First-principles data

Q: What does DFT (PBEsol) give for Co6IrPt5 [Cmmm, no. 65]?
A: The net spin moment is 1.1 μ_B/atom.

Task: estimate the TM result for CoGaNi2 [P4/mmm, no. 123] (-3% (001) biaxial strain, out-of-plane dimension fixed).
Answer: net spin moment 0.5 μ_B/atom

Q: What does DFT-LDA give for CrIr6Mn3Nb2 [C2/m, no. 12] (remark: doubtful)?
A: The net spin moment is 0.3 μ_B/atom.

Q: What does DFT (PBEsol) give for CrVZrN3 [P3m1] (+1.5% biaxial strain in the (0001) plane, other dimensions held)?
A: The net spin moment is 0.4 μ_B/atom.

Task: estimate the DFT (PBEsol) result for Co5Fe2Ni [I4/mmm, no. 139].
Answer: net spin moment 1.7 μ_B/atom

Q: What does r2SCAN+rVV10 give for Co2Ga2Se5 [P-3m1] (on the lattice of Mn2Ga2Se5)?
A: The net spin moment is 0.2 μ_B/atom.

Q: What does DFT (PBEsol) give for Ba2FeO6Sr [Fm-3m, no. 225]?
A: The net spin moment is 0.4 μ_B/atom.

Task: estimate the PBEsol+SOC result for Au2Cr [I4/mmm, no. 139].
Answer: net spin moment 0.0 μ_B/atom

Task: estimate the DFT (PBEsol) result for Ca3V2O7 [I4/mmm].
Answer: net spin moment 0.0 μ_B/atom

Task: estimate the BEEF-vdW result for Br6RhSr [R-3m, no. 166].
Answer: net spin moment 0.1 μ_B/atom

Task: estimate the r2SCAN meta-GGA result for U4ReOsAl6 [P-3m1] (+4.5% uniaxial strain along [0001]).
Answer: net spin moment 0.9 μ_B/atom

Task: estimate the TASK result for AgMnTe2Tl [F222, no. 22].
Answer: net spin moment 0.0 μ_B/atom

Task: estimate the HSE12s result for Fe6GaMg [P4/mmm, no. 123] (remark: doubtful: it relaxed to a cell whose proportions differ from the given one's by over 8%).
Answer: net spin moment 2.3 μ_B/atom

Task: estimate the OFR2 result for Fe2Si [P-3m1, no. 164] (+1.6% [0001] uniaxial strain, lateral dimensions fixed).
Answer: net spin moment 0.7 μ_B/atom

Task: estimate the OFR2 result for Ge2MnRuSc [I-4m2, no. 119].
Answer: net spin moment 0.6 μ_B/atom

Q: What does DFT (PBEsol) give for CoNi5O8 [F-43m] (remark: doubtful)?
A: The net spin moment is 0.1 μ_B/atom.

Q: What does B3PW91 give for C2H8MnN2O4Te2 [P21/c] (at 8 GPa)?
A: The net spin moment is 0.3 μ_B/atom.

Q: What does r2SCAN meta-GGA give for Fe4MnNiPt2 [P2/m, no. 10] (Pmmm site ordering)?
A: The net spin moment is 2.2 μ_B/atom.

Q: What does r2SCAN meta-GGA give for BaMnSb2 [P4/nmm, no. 129] (using the SrMnSb2 cell parameters)?
A: The net spin moment is 0.0 μ_B/atom.

Q: What does HSE06 hybrid DFT give for BiLiMnO [Pmma, no. 51]?
A: The net spin moment is 0.0 μ_B/atom.

Task: estimate the DFT (PBEsol) result for CoNi3 [P-6m2, no. 187] (+1.5% (0001) biaxial strain, out-of-plane dimension fixed).
Answer: net spin moment 0.9 μ_B/atom
As measured, unstrained CoNi3 (Fm-3m) has a saturation moment per atom of 0.9 μB (extrapolated to 0 K and infinite field, magnetic induction).

Q: What does OFR2 give for S5SeV2Zr [Cm, no. 8]?
A: The net spin moment is 0.2 μ_B/atom.

Q: What does r2SCAN meta-GGA give for Co2FeNPt [P4/mmm, no. 123] (pressurized to 6 GPa)?
A: The net spin moment is 1.3 μ_B/atom.

Q: What does MS-B86bl give for Al3PtTi2 [P63/mmc, no. 194] (+3% (0001) biaxial strain) (remark: doubtful)?
A: The net spin moment is 0.4 μ_B/atom.

Q: What does DFT (PBEsol) give for CoFe4Ga5 [P4/mmm, no. 123] (+2% (001) biaxial strain)?
A: The net spin moment is 0.3 μ_B/atom.

Task: estimate the r2SCAN meta-GGA result for Co2FeSn [P4/mmm, no. 123].
Answer: net spin moment 1.5 μ_B/atom
Experiment gives Co2FeSn (Fm-3m) a saturation moment per atom of 1.295 μB (film, 5 K, magnetometry).

Q: What does r2SCAN meta-GGA give for Co3Ir2 [I4/mmm, no. 139] (remark: doubtful)?
A: The net spin moment is 0.5 μ_B/atom.

Q: What does LDA (VWN) give for PtNi6Ge [P-6m2] (spins ferromagnetic)?
A: The net spin moment is 0.1 μ_B/atom.

Task: estimate the BEEF-vdW result for HfO6TaV2 [R3, no. 146] (remark: not the ground state).
Answer: net spin moment 0.5 μ_B/atom

Task: estimate the PBEsol+SOC result for CoMg2Sc2 [I4/mmm, no. 139] (remark: doubtful: the k-mesh, or the interpolation on it, may be too coarse).
Answer: net spin moment 0.1 μ_B/atom

Task: estimate the DFT-LDA result for InMn4NiSe8 [F-43m].
Answer: net spin moment 1.0 μ_B/atom

Q: What does r2SCAN meta-GGA give for CoO6PdSr [P312, no. 149] (using the SrRhPdO6 cell parameters)?
A: The net spin moment is 0.3 μ_B/atom.